First-principles data

crystal; space group; system; theory; remark; result; experimental value
CsCo2S2; I4/mmm; (101) surface, 3.6 Å film; BLYP; -; electron work function 3.55 eV; -
Ga5NPAs3; Imm2; sulfur-on-nitrogen substitution (S_N), 1 in 5; GGA-PBEsol; -; ΔE_sub -2.09 eV; -
Ti4MoN4; I4/m; (101) surface, 10.7 Å film; GGA-PBEsol; -; theoretical E_gap 0.00 eV; -
KP; P212121; (100) surface, 9.0 Å film; MS-PBEl; doubtful: it includes the strain energy of another functional's geometry; surface formation energy 0.32 J m-2; -
Ba3Au2Zn2As4; P-3m1; cadmium-on-gold substitution (Cd_Au), 1 in 6; r²SCAN; -; theoretical HOMO-LUMO gap 0.000 eV; -
TaMo2S6; Cm; -; r2SCAN+D3(BJ); -; volume 18.2 Å³/atom; -
Rb2PBr5; I4mm; -; r²SCAN; -; effective mass of electrons 0.63 m0; -
Ta12VMo11C4N12; I4mm; -; r²SCAN; -; "length of lattice vector a 6.089 Å; c lattice constant 25.17 Å"; -
InGaSe2; Pmm2; nanosheet, 2 layers; r²SCAN; -; ionization potential (IP) 5.83 eV; -
Zr2W2C3; R-3m; (11-20) surface, 7.8 Å film; r²SCAN; doubtful: the cells may differ in a second way, such as a distortion that only some of them made, so their differences needn't come from the stated change; surface formation energy 3.03 J m-2; -
Ge2AlTaO6; R3; sheet, 2 layers; HSE; -; theoretical min. direct gap 3.850 eV; -
RbAgBr3; I4/m; -; GGA-PBEsol; -; N(E) within ~0.4 eV of EF 0.244 states/eV per atom; -
Rb2NiSb2; Cmcm; (100) surface, 7.3 Å film; vdW-DF3-opt1; doubtful: it includes the strain energy of another functional's geometry; surface formation energy 0.24 J m-2; -
Zr6C2N3O; C2/m; -; MACE-MPA-0 (machine-learned potential); -; "polycrystalline transverse sound velocity 4.522 km/s; Debye temperature derived from elastic moduli 645.1 K"; -
tetragonal WO3; P4/ncc; iron-on-tungsten substitution (Fe_W), 1 in 8; GGA-PBEsol; doubtful: the cell isn't fully relaxed; "total spin moment per cell 4 Bohr magnetons; highest spin magnetic moment among all atomic sites 1.799 Bohr magnetons"; -
Sr2Zn2BiAsF2; Imma; -; GGA-PBEsol; -; Γ-point frequency of the computational cell's topmost phonon branch 292.1 cm⁻¹; -
KBa4Bi3O; Fmmm; yttrium-on-barium substitution (Y_Ba), 1 in 16; HSE; doubtful: a missing or small moment may come from starting with too little spin, or none; theoretical HOMO-LUMO gap 0.000 eV; -
ZrTi3N4; I4/mmm; oxygen-on-nitrogen substitution (O_N) (next to 4 Ti and 2 Zr), 1 in 16; MS1; -; N(E) within ~0.4 eV of EF 0.424 states/eV per atom; -
NaCaCoH6; F-43m; neutral sodium vacancy (V_Na), 36-atom cell, from the pure elements; N12; -; formation enthalpy 3.26 eV; -
PtPdCu6; P4/mmm; neutral Cu-on-Pd antisite, 32-atom cell, from the pure elements; r²SCAN; -; formation enthalpy 0.39 eV; -
Ti3Sn; Pm-3m; Si substituting for Ti, 1 in 24; HSE; -; ΔE_sub -0.41 eV; -
cubic ZrAl3; -; -; MACE-MPA-0 (machine-learned potential); -; volume 17.1 Å³/atom; ZrAl3 (I4/mmm): volume 17.26 Å³/atom (diffraction)
WRhPtNi; I-4m2; (100) surface, 5.7 Å film; HSE; -; electron work function 4.86 eV; -
Cs2GeF2Cl4; I4/mmm; (100) surface, 14.0 Å film; LDA; -; electron affinity χ 3.77 eV; -
Sr2Mg3CdSb2Bi2; Cm; -; AM05; doubtful: it includes the strain energy of another functional's geometry; enthalpy of formation -0.61 eV per atom; -
Ti3Co2Cu3; P-62m; Ag substituting for Cu, 1 in 9; MACE-MPA-0 (machine-learned potential); -; ΔE_sub 0.22 eV; -
SrMgZnGa2; I-4m2; Li substituting for Ga, 1 in 10; HSE; -; N(E) within ~0.4 eV of EF 0.395 states/eV per atom; -
Na2ZrTeO6; R-3; (11-20) surface, 5.5 Å film; OFR2; -; electron affinity χ 3.16 eV; -
PBr5; Pbcm; (010) surface, 8.8 Å film; WC; doubtful: it includes the strain energy of another functional's geometry; surface formation energy 0.07 J m-2; -
Ti2Nb; I4/mmm; -; mTASK; -; theoretical E_gap 0.00 eV; Ti2Nb (phase not stated): band gap 0 eV (a metal, no gap)
LaIr2O6; P-31m; -; LDA; -; "N(E) within ~0.4 eV of EF 0.709 states/eV per atom; spin polarization near EF -10.40 %; highest spin magnetic moment among all atomic sites 0.755 Bohr magnetons"; -
PdGaAl; I4mm; (100) surface, 6.7 Å film; r²SCAN; -; N(E) within ~0.2 eV of EF 0.393 states/eV per atom; -